Simulation summary

| Crystal | Space group | System | Theory | Average volume per atom [A^3/atom] | experiment |
|---|---|---|---|---|---|
| Ca1 Cr1 O1 S1 | Cmc21 | - | HISS | 18.2 | - |
| Cd2CuZnO4 | P-42m | - | HSE06 | 13.5 | - |
| Cd4 S5 Sn1 | I4/mmm | - | r2SCAN | 21.1 | - |
| Mo1 S6 W2 | Cm | - | PET-OMat-S+D3(BJ) (machine-learned potential) | 17.6 | - |
| Br4 Li3 Na1 | Pm-3m | - | PET-OMAD-S (machine-learned potential) | 21.6 | - |
| gold(I) chloride | Cmme | - | rVV10 | 25.2 | - |
| Al3 As2 P1 | P3m1 | - | HSE06 | 22.0 | - |
| Ga4 La1 Sr1 | I-4m2 | - | vdW-DF2 | 27.2 | - |
| C1 Cr1 Ti1 | P4/nmm | - | r2SCAN+rVV10 | 10.8 | - |
| Ca2 Sn1 Zn1 | P4/mmm | - | PBEsol | 25.5 | - |
| Mg2 O5 Zn3 | I-4m2 | - | r2SCAN | 11.8 | - |
| wurtzite gallium arsenide | - | +3% (11-20) biaxial strain | r2SCAN | 23.8 | unstrained GaAs (F-43m): volume 22.59 Å³/atom (diffraction) |
| Al4 Pt1 Rh3 | P4/mmm | - | PBEsol | 13.4 | - |
| K1 Li2 Na1 Se2 | P4mm | - | PBEsol | 22.1 | - |
| Ba2ScO3 | Immm | - | r2SCAN+SOC | 18.5 | - |
| Cs2Ga2BiAsO | Cm | - | LDA | 27.4 | - |